* TiVO4 [P-421m], +1% biaxial strain in the (001) plane: CHGNet 0.3.0 (machine-learned potential) V/N 10.6 Å^3/atom
* rhombohedral ClLi4P [R-3m, No. 166]: DFT-PBE V/N 18.6 Å^3/atom
* tetragonal N2NbZr [P4/mmm, No. 123]: revPBE V/N 11.6 Å^3/atom
* AlSb [F-43m]: PET-MAD-S 1.6 (machine-learned potential) V/N 29.6 Å^3/atom; vs experimental value: volume = 28.86 Å³/atom (diffraction)
* hexagonal HfN2W [P-6m2, No. 187]: DFT-r2SCAN V/N 10.8 Å^3/atom
* TiTaO4 [Cmmm], -2% uniaxial strain along [010]: CHGNet 0.3.0 (machine-learned potential) V/N 11.4 Å^3/atom
* tetragonal O6PbSrTi2 [I-42m, No. 121], biaxially strained by +4.5% in the (001) plane: DFT-PBEsol V/N 12.7 Å^3/atom
* trigonal AsGa2InP2 [P3m1, No. 156], pressure: 6 GPa: GFN1-xTB (tight binding) V/N 22.0 Å^3/atom